As measured, AgGa0.5In0.5Te2 (alloy, I-42d) has a band gap of 1.12 eV (film, 295 K, optical absorption edge).
Q: What does HSE06 give for Ag2InGaTe4 in I-4?
A: The calculated E_gap is 1.13 eV.